ZnWSiN4 [I-4], temperature: 300 / Boltzmann equation in PET-MAD, on a structure that the potential relaxed and DFT didn't / direction-averaged lattice thermal conductivity at room temperature from the phonon BTE with a machine-learning interatomic potential 27.89 W m⁻¹ K⁻¹ / lattice thermal conductivity along the most conductive direction at room temperature from the Boltzmann transport equation with a machine-learned potential 38.77 W m⁻¹ K⁻¹ / lowest directional lattice thermal conductivity at room temperature from the Boltzmann transport equation with a machine-learning interatomic potential 22.45 W m⁻¹ K⁻¹ / ratio of largest to smallest principal lattice thermal conductivity at room temperature from the phonon Boltzmann equation with a machine-learnt potential 1.73 / κ<sub>L</sub>,avg (300 K, isotopically pure, BTE, MLIP) 28.97 W m⁻¹ K⁻¹ / MLIP-predicted mean relative line width of the phonon modes at room temperature from the Peierls-Boltzmann equation 1.25 %
AgZn<sub>3</sub> [Pnma, No. 62] / r2SCAN / shear modulus G 37 GPa / Young's modulus (Y) 98 GPa
Ca<sub>3</sub>Ta<sub>2</sub>Si [P4/nmm, No. 129] / r2SCAN, from the Fermi surface / average plasma frequency 2.70 eV
TiSn<sub>3</sub>O<sub>8</sub> [Cmmm, No. 65], temperature: 300, mass of: Ti, mass: 118.7 / Boltzmann equation in r2SCAN, with Ti's mass set to 118.7 / wave-like tunneling fraction of the lattice thermal conductivity at room temperature from the Boltzmann transport equation in r2SCAN with the mass of one element altered 2.00 % / four-phonon scattering fraction for heat-carrying modes at room temperature from the Boltzmann transport equation with r2SCAN and an altered atomic mass for one element 5.0 % / κ-weighted median phonon MFP at room temperature with mass substitution on one element (Boltzmann transport, r2SCAN meta-GGA) 50.2 nm / BTE-calculated LTC along the a axis at room temperature using r2SCAN with one element assigned a different mass 20.42 W m⁻¹ K⁻¹ / b-axis lattice thermal conductivity at room temperature (BTE, r2SCAN) with the atomic mass of one element changed 20.13 W m⁻¹ K⁻¹ / κ<sub>L</sub> along c at room temperature (r2SCAN BTE, mass of one atomic species changed) 27.30 W m⁻¹ K⁻¹
CaTiGeO<sub>5</sub> [C2/c, No. 15] / HSE06+D3 / mean atomic volume 11.8 A^3/atom
MoAlSi [P3<sub>1</sub>12, No. 151] / PBEsol / mass per unit volume 5.95 g/cm3 / E<sub>compound</sub> − E<sub>competing</sub> phases 12 meV atom⁻¹ / total DOS at the Fermi energy 0.57 per eV per atom
MgZr(BO3)2 [R-3] / r2SCAN / net magnetization 0.00 μ_B/atom
HgIn<sub>2</sub>S<sub>4</sub> [Fd-3m, No. 227] / HSE06 / calculated minimum direct band gap 1.78 eV [measured: smallest direct gap = 1.75 eV (optical reflection)]
ordered Na<sub>0.5</sub>Li<sub>0.5</sub>VMoO<sub>6</sub> [P1, No. 1] / r2SCAN+rVV10 / E<sub>compound</sub> − E<sub>competing</sub> phases 51 meV atom⁻¹
ordered Hg<sub>0.25</sub>Zn<sub>0.75</sub>Se [Pmn2<sub>1</sub>, No. 31] / r2SCAN+rVV10 / lattice contribution to the thermal conductivity along a at room temperature (Boltzmann transport, r2SCAN functional) 2.83 W m⁻¹ K⁻¹ / κ<sub>lat</sub>,b (300 K, BTE, r2SCAN) 2.27 W m⁻¹ K⁻¹ / lattice thermal conductivity κ<sub>L</sub> in the c direction at room temperature from the phonon BTE with the r2SCAN functional 2.83 W m⁻¹ K⁻¹ / phonon mean free path at 50% cumulative lattice thermal conductivity at room temperature (BTE, r2SCAN) 59.4 nm / direction-averaged phonon thermal conductivity of the isotopically pure crystal at room temperature from the Boltzmann transport equation with r2SCAN 2.68 W m⁻¹ K⁻¹ / proportion of heat-carrying phonon scattering due to four-phonon interactions in an r2SCAN BTE calculation at room temperature 19.4 %
NaLiMo2O2Br2F8 [P-1], (10-1) surface / r2SCAN+rVV10 / surface energy 0.22 J/m^2
PtAl2V2Te7 [P3m1], temperature: 300 / Boltzmann equation in r2SCAN+D4 (remark: without scattering by spins) / average κ<sub>L</sub> at room temperature (BTE, r2SCAN) 12.04 W m⁻¹ K⁻¹ / lattice contribution to the thermal conductivity along the least conducting axis at room temperature, calculated by solving the BTE with the r²SCAN functional 0.90 W m⁻¹ K⁻¹ / ratio of the largest to the smallest principal lattice thermal conductivity at room temperature in r2SCAN with van der Waals interactions 19.5
HgGaGeSi<sub>4</sub>As<sub>3</sub> [P1, No. 1] / r2SCAN+rVV10 / incompressibility 78 GPa
alpha-LiAlO<sub>2</sub> [R-3m, No. 166] / r2SCAN / ion-clamped dielectric constant (r²SCAN) 2.91
ordered FeSe<sub>1.5</sub>S<sub>0.5</sub> [P2<sub>1</sub>, No. 4] / r2SCAN+rVV10 / shear modulus G 110 GPa / Young's modulus (Y) 261 GPa
CuZnSe<sub>2</sub> [I-42d, No. 122] / r2SCAN / reflectance difference between polarizations at 633 nm 4 points / mean interband contribution to Im ε between 800 and 2500 nm 12.0 / average C<sub>abs</sub>/V of a small sphere in water (λ = 700–1350 nm) 35.1 μm² per μm³ / average C<sub>abs</sub>/V of a small sphere in water (λ = 400–700 nm) 9.4 μm² per μm³